DFT results

With DFT (PBEsol), we obtain for the Ti-Cu-Al compound TiCu4Al3 [P4/mmm] a minimum optical phonon frequency ω_min at the Γ point (imaginary modes negative) of 94.84 cm^-1.
With DFT (r2SCAN), we obtain for tin arsenide (SnAs) [P63/mmc] a C33 of 176.2 GPa, a C44 of 47.31 GPa, a Poisson's ratio from the Hill-averaged bulk and shear moduli of 0.231, a polycrystalline longitudinal sound velocity of 4.414 km s⁻¹, a polycrystalline shear wave velocity of 2.610 km s⁻¹ and a Debye temperature from elastic wave velocities of 297.5 K. Experimentally, SnAs (Fm-3m) has a Debye temperature of 204 K (single crystal, calorimetric, T^3 term of low-temperature specific heat).
With DFT (r2SCAN), we obtain for GeBiF5 [C2/c] a V/N of 18.8 A^3/atom.
Calculations on Cu2InAlO4 [C2/m] with DFT (PBEsol) yield a V/N of 11.8 A^3/atom.
With DFT (PBEsol), we obtain for yttrium platinum boride (YPt3B2) [P6/mmm] a V/N of 13.8 A^3/atom.
With DD-PBE0, we obtain for chalcopyrite silver aluminum sulfide [I-42d] a theoretical lowest direct band-gap energy E_dir of 3.396 eV. When it is measured, the band gap is 3.13 eV (chalcopyrite).
With HSE06+BSE, we obtain for 2H-aluminum nitride (strained +2.25% in shear between [0001] and [11-20]) an index of refraction at 589 nm (excitons included) of 2.211. When unstrained AlN (wurtzite, P63mc) is measured, the refractive index is 2.15 (300 K, infrared).
With DFT (r2SCAN), we obtain for Cs2CaO2 [P-3m1] a minimum optical phonon frequency ω_min at the Γ point (imaginary modes negative) of 43.62 cm^-1, a κl,avg (300 K) of 2.219 W/(m K), a κL perpendicular to c at 300 K of 3.053 W/(m K), a κL,c(300 K) of 0.549 W/(m K) and a Tr(κL)/3 at 300 K with zero isotopic mass variance of 2.219 W/(m K).
With WC, we obtain for magnesium cadmium zinc telluride (Mg2CdZnTe4) [P-4m2] (remark: without LO-TO splitting) an ω_max(Γ) of 294 cm^-1.
With rVV10, we obtain for β-gallium(II) sulfide [P63/mmc] a V/N of 22.3 A^3/atom. When it is measured, the volume is 21.57 Å³/atom (diffraction).
Calculations on lanthanum gallium oxide (La3GaO6) [Cmc21] (at p = 12 GPa) with DFT (PBEsol) yield a V/N of 14.3 A^3/atom.
Calculations on gallium aluminum arsenide (Ga6AlAs7) [I-4m2] with DFT (PBEsol) (remark: without LO-TO splitting) yield an ω_max(Γ) of 379 cm^-1.
Calculations on yttrium cobalt palladium carbide (Y2CoPdC) [P4/mmm] with hybrid DFT (HSE06) yield a density of states N(E) averaged over approximately EF ± 0.2 eV of 0.364 states/eV per atom.
Calculations on rhombohedral KNbO3 [R3m] (+1.5% uniaxial strain along [11-20]) with BLYP yield an E_strain of 0.115 meV atom⁻¹ and a uniaxial stress (tension positive) of 0.653 GPa.
With HSEsol, we obtain for the Ti-Os compound Ti3Os [Immm] a density of states N(E) averaged over approximately EF ± 0.2 eV of 0.745 states/eV per atom and a ⟨vF⟩ of 3.245 10⁵ m/s.
Calculations on Si4GeSn3 [Cmm2] (+3% biaxial strain in the (001) plane) with PET-MAD-S 1.6 (machine-learned potential) (remark: without LO-TO splitting) yield an ω_max(Γ) of 407 cm^-1.
Calculations on barium hafnium tin oxide (Ba3HfSn2O9) [P-3m1] with DFT (PBEsol) (remark: without LO-TO splitting) yield an ω_max(Γ) of 778 cm^-1.
Calculations on the Sc-Pd-Ag compound ScPdAg [Cmcm] with DFT (r2SCAN) (remark: without LO-TO splitting) yield an ω_max(Γ) of 240 cm^-1.
With revTPSS, we obtain for RbPbSbBr2Cl4 [C2] a hole effective mass mh* harmonically averaged over directions of 3.805 m_0.
Calculations on BaAgPO4 [I-4] with DFT (r2SCAN) yield a theoretical density of 4.278 g/cm3, an average nearest-neighbour interatomic distance of 1.808 Å, an a of 5.872 Å, a unit-cell parameter c of 7.658 Å and an average distance from the Ba site to its 4 nearest neighbors of 2.603 Å.
With hybrid DFT (HSE06), we obtain for platinum nickel oxide (PtNi3O6) [R3] a formation enthalpy of -0.96 eV/atom.
With DFT (PBEsol), we obtain for scandium indium aluminum nitride (Sc2InAlN4) [R-3m] (-0.75% (0001) biaxial strain) (remark: without LO-TO splitting) an ω_max(Γ) of 682 cm^-1.
Calculations on scandium gallium aluminum nitride (ScGa2AlN4) [P3m1] (-4.5% biaxial (0001) strain at constant perpendicular cell length) with hybrid DFT (HSE06) yield a theoretical VBM–CBM gap of 3.79 eV.
Calculations on titanium manganese telluride (TiMnTe4) [P-3m1] (at p = 0.5 GPa) with MS-B86bl yield a magnetic moment per atom of 0.51 μB per atom.
Calculations on the Ir-Zn compound Ir3Zn [P4/mmm] with MACE-MPA-0 (machine-learned potential) yield a C44 of 113.2 GPa, a Poisson's ratio from the Hill-averaged bulk and shear moduli of 0.310, a polycrystalline longitudinal sound velocity of 4.774 km s⁻¹, a polycrystalline shear wave velocity of 2.504 km s⁻¹ and a Debye temperature from elastic wave velocities of 343.0 K.
With DFT (r2SCAN), we obtain for the La-Ga-Al compound LaGa3Al2 [P-3m1] a density of states N(E) averaged over approximately EF ± 0.2 eV of 0.307 states/eV per atom and a ρλ perpendicular to the c-axis of 13.78 10⁻¹⁶ Ω m².
With DFT (PBEsol), we obtain for Lu2ZrIn [P4/mmm] (on the lattice of Sc2ZrIn) a density of states N(E) averaged over approximately EF ± 0.2 eV of 0.946 states/eV per atom.
Calculations on the Ta-Nb-W-Zn compound Ta3NbW2Zn2 [I4mm] with hybrid DFT (HSE06) yield a density of states N(E) averaged over approximately EF ± 0.4 eV of 0.338 states/eV per atom, a Voigt–Reuss–Hill shear modulus of 101.3 GPa, a Hill-averaged Young's modulus of 260.3 GPa, a max. Γ phonon freq. (computed cell) of 230.1 cm^-1, an energy relative to the composition-weighted average of Nb2WZn and Ta2WZn in their P4/mmm forms of -0.055 meV atom⁻¹ and a Poisson's ratio from the Hill-averaged bulk and shear moduli of 0.285.
With vdW-DF-C09, we obtain for CdSnS2 [R-3m] a formation enthalpy of -0.71 eV/atom.
Calculations on eta-AuSn4 [Ccce] with PET-OMat-S (machine-learned potential) yield a V/N of 26.4 A^3/atom. When AuSn4 (Aea2) is measured, the volume is 24.84 Å³/atom (diffraction).
With CHGNet 0.3.0 (machine-learned potential), we obtain for Ta2NiIrPt2Zn2 [C222] (+0.8% (001) biaxial strain) (remark: without LO-TO splitting) an ω_max(Γ) of 157 cm^-1.
With r²SCAN+D3(BJ), we obtain for hafnium trisulfide (HfS3) [P21/m] (uniaxial [010] strain of -4.5%, laterally clamped) an E_strain of 24.61 meV atom⁻¹ and a uniaxial stress (tension positive) of -8.896 GPa.